| Crystal | Symmetry | Case | Theory | Remark | Result | expt. |
|---|---|---|---|---|---|---|
| Au$_{3}$Cu$_{2}$ | R$\bar{3}$m | - | PET-OMAD-S (machine-learned potential) | - | single-crystal elastic constant C44 23.05 GPa; isotropic Poisson ratio (VRH) 0.410; longitudinal sound speed in the polycrystalline material 3.544 km s⁻¹; speed of sound (shear waves, polycrystal) 1.385 km s⁻¹; Debye characteristic temperature from elastic data 189.5 K | - |
| AgCr$_{4}$Se$_{8}$Zn | F$\bar{4}$3m | - | r²SCAN | - | single-crystal elastic constant C44 24.50 GPa; largest single-site spin moment (m$_{max}$) 3.028 μ_B; isotropic Poisson ratio (VRH) 0.367; longitudinal sound speed in the polycrystalline material 4.301 km s⁻¹; speed of sound (shear waves, polycrystal) 1.974 km s⁻¹; Debye characteristic temperature from elastic data 238.8 K | - |
| Sb4Te3 | R-3m | - | GGA-PBEsol | - | single-crystal elastic constant C44 42.90 GPa; isotropic Poisson ratio (VRH) 0.258; longitudinal sound speed in the polycrystalline material 3.426 km s⁻¹; speed of sound (shear waves, polycrystal) 1.956 km s⁻¹; Debye characteristic temperature from elastic data 206.1 K | - |
| Hg$_{3}$Pb$_{2}$SSe$_{4}$ | R3m | - | MACE-MPA-0 (machine-learned potential) | - | single-crystal elastic constant C44 7.83 GPa; isotropic Poisson ratio (VRH) 0.360; longitudinal sound speed in the polycrystalline material 2.599 km s⁻¹; speed of sound (shear waves, polycrystal) 1.216 km s⁻¹; Debye characteristic temperature from elastic data 130.1 K | - |
| CuSb$_{2}$Sn | I$\bar{4}$2d | - | PET-OMAD-S (machine-learned potential) | - | single-crystal elastic constant C44 8.54 GPa; isotropic Poisson ratio (VRH) 0.448 | - |
| CdY | Pm$\bar{3}$m | cell parameters taken from ZnY | GGA-PBEsol | - | single-crystal elastic constant C44 65.14 GPa; isotropic Poisson ratio (VRH) 0.364 | - |
| InMoIr2 | P4/mmm | - | PET-MAD-S 1.6 (machine-learned potential) | - | single-crystal elastic constant C44 90.97 GPa; isotropic Poisson ratio (VRH) 0.289; longitudinal sound speed in the polycrystalline material 4.695 km s⁻¹; speed of sound (shear waves, polycrystal) 2.558 km s⁻¹; Debye characteristic temperature from elastic data 338.1 K | - |
| Al$_{3}$As$_{2}$In$_{3}$Sb$_{4}$ | P3m1 | - | GGA-PBEsol | - | single-crystal elastic constant C44 20.68 GPa; isotropic Poisson ratio (VRH) 0.292; empirically predicted hardness H$_{V}$ 3.779 GPa; longitudinal sound speed in the polycrystalline material 4.156 km s⁻¹; speed of sound (shear waves, polycrystal) 2.252 km s⁻¹; Debye characteristic temperature from elastic data 241.3 K | - |
| FePdS$_{2}$ | P$\bar{6}$m2 | cell parameters taken from VPdS$_{2}$ | MACE-MPA-0 (machine-learned potential) | - | single-crystal elastic constant C44 28.39 GPa; isotropic Poisson ratio (VRH) 0.287; longitudinal sound speed in the polycrystalline material 4.064 km s⁻¹; speed of sound (shear waves, polycrystal) 2.223 km s⁻¹; Debye characteristic temperature from elastic data 291.0 K | - |
| AsC$_{2}$SnTa$_{4}$ | P$\bar{6}$m2 | - | PET-OMat-S (machine-learned potential) | - | single-crystal elastic constant C44 107.7 GPa; isotropic Poisson ratio (VRH) 0.270; longitudinal sound speed in the polycrystalline material 4.925 km s⁻¹; speed of sound (shear waves, polycrystal) 2.767 km s⁻¹; Debye characteristic temperature from elastic data 370.4 K | - |
| F$_{6}$GaTi | R$\bar{3}$ | - | SevenNet-0 (machine-learned potential) | - | single-crystal elastic constant C44 34.82 GPa; isotropic Poisson ratio (VRH) 0.002; longitudinal sound speed in the polycrystalline material 3.987 km s⁻¹; speed of sound (shear waves, polycrystal) 2.817 km s⁻¹; Debye characteristic temperature from elastic data 374.9 K | - |
| BiFeO$_{6}$SrZr | R3 | - | GGA-PBEsol | not the ground state | single-crystal elastic constant C44 54.44 GPa; largest single-site spin moment (m$_{max}$) 3.886 μ_B; isotropic Poisson ratio (VRH) 0.309; longitudinal sound speed in the polycrystalline material 5.470 km s⁻¹; speed of sound (shear waves, polycrystal) 2.875 km s⁻¹; Debye characteristic temperature from elastic data 406.0 K | - |
| CdGeN2 | I-42d | - | MACE-MPA-0 (machine-learned potential) | - | single-crystal elastic constant C44 95.35 GPa; isotropic Poisson ratio (VRH) 0.310; longitudinal sound speed in the polycrystalline material 5.918 km s⁻¹; speed of sound (shear waves, polycrystal) 3.106 km s⁻¹; Debye characteristic temperature from elastic data 434.2 K | - |
| Al$_{4}$Fe$_{2}$Mn | R$\bar{3}$m | - | PET-OMat-S (machine-learned potential) | not the ground state | single-crystal elastic constant C44 23.40 GPa; isotropic Poisson ratio (VRH) 0.337; longitudinal sound speed in the polycrystalline material 6.199 km s⁻¹; speed of sound (shear waves, polycrystal) 3.075 km s⁻¹; Debye characteristic temperature from elastic data 431.0 K | - |
| Al$_{8}$Ga$_{4}$La$_{2}$PdPt | I4/mmm | - | PET-OMat-S (machine-learned potential) | - | single-crystal elastic constant C44 51.27 GPa; isotropic Poisson ratio (VRH) 0.286; longitudinal sound speed in the polycrystalline material 4.942 km s⁻¹; speed of sound (shear waves, polycrystal) 2.704 km s⁻¹; Debye characteristic temperature from elastic data 334.5 K | - |
| BiCsSr | P4/nmm | - | PET-OMat-S (machine-learned potential) | - | single-crystal elastic constant C44 4.14 GPa; isotropic Poisson ratio (VRH) 0.285; longitudinal sound speed in the polycrystalline material 2.147 km s⁻¹; speed of sound (shear waves, polycrystal) 1.177 km s⁻¹; Debye characteristic temperature from elastic data 104.9 K | - |
| MgHg3S2Se2 | R3m | - | r²SCAN | - | single-crystal elastic constant C44 13.26 GPa; isotropic Poisson ratio (VRH) 0.371; longitudinal sound speed in the polycrystalline material 3.362 km s⁻¹; speed of sound (shear waves, polycrystal) 1.521 km s⁻¹; Debye characteristic temperature from elastic data 170.3 K | - |
| Co$_{4}$Pd | I4/m | - | PET-OMat-S (machine-learned potential) | - | single-crystal elastic constant C44 115.2 GPa; isotropic Poisson ratio (VRH) 0.298; longitudinal sound speed in the polycrystalline material 5.305 km s⁻¹; speed of sound (shear waves, polycrystal) 2.844 km s⁻¹; Debye characteristic temperature from elastic data 414.6 K | - |
| Al$_{4}$Ca$_{2}$Ga$_{3}$Li | P$\bar{4}$m2 | cell parameters taken from Ca$_{2}$CuGa$_{3}$Al$_{4}$ | PET-OMat-S (machine-learned potential) | - | single-crystal elastic constant C44 37.55 GPa; isotropic Poisson ratio (VRH) 0.245; longitudinal sound speed in the polycrystalline material 5.575 km s⁻¹; speed of sound (shear waves, polycrystal) 3.238 km s⁻¹; Debye characteristic temperature from elastic data 396.2 K | - |
| Al$_{2}$NOScSi | R$\bar{3}$m | - | MACE-MPA-0 (machine-learned potential) | doubtful: it relaxed to a cell whose proportions differ from the given one's by over 8% | single-crystal elastic constant C44 61.95 GPa; isotropic Poisson ratio (VRH) 0.318; longitudinal sound speed in the polycrystalline material 7.242 km s⁻¹; speed of sound (shear waves, polycrystal) 3.740 km s⁻¹; Debye characteristic temperature from elastic data 518.5 K | - |
| triuranium silicide | I4/mmm | relaxed from Fmmm | PET-OMat-S (machine-learned potential) | - | single-crystal elastic constant C44 100.7 GPa; isotropic Poisson ratio (VRH) 0.210; longitudinal sound speed in the polycrystalline material 3.978 km s⁻¹; speed of sound (shear waves, polycrystal) 2.412 km s⁻¹; Debye characteristic temperature from elastic data 296.9 K | - |
| cupric oxide | Fm$\bar{3}$m | - | LDA+U | - | single-crystal elastic constant C44 59.02 GPa; isotropic Poisson ratio (VRH) 0.429; longitudinal sound speed in the polycrystalline material 5.919 km s⁻¹; speed of sound (shear waves, polycrystal) 2.086 km s⁻¹; Debye characteristic temperature from elastic data 345.5 K | CuO (C2/c): Poisson's ratio = 0.31 (polycrystal, measured elastic data extrapolated to full density), Debye temperature = 390 K (calorimetric, low-temperature heat capacity) |
| zirconium germanate | I4$_{1}$/amd | - | rigid-ion Morse (force field) | - | single-crystal elastic constant C44 46.76 GPa; isotropic Poisson ratio (VRH) 0.358; longitudinal sound speed in the polycrystalline material 7.879 km s⁻¹; speed of sound (shear waves, polycrystal) 3.707 km s⁻¹; Debye characteristic temperature from elastic data 545.4 K | - |
| AlBa$_{6}$BiSb | P$\bar{6}$ | - | SevenNet-0 (machine-learned potential) | doubtful: it relaxed to a cell whose proportions differ from the given one's by over 8% | single-crystal elastic constant C44 9.48 GPa; isotropic Poisson ratio (VRH) 0.339; longitudinal sound speed in the polycrystalline material 2.530 km s⁻¹; speed of sound (shear waves, polycrystal) 1.248 km s⁻¹; Debye characteristic temperature from elastic data 118.3 K | - |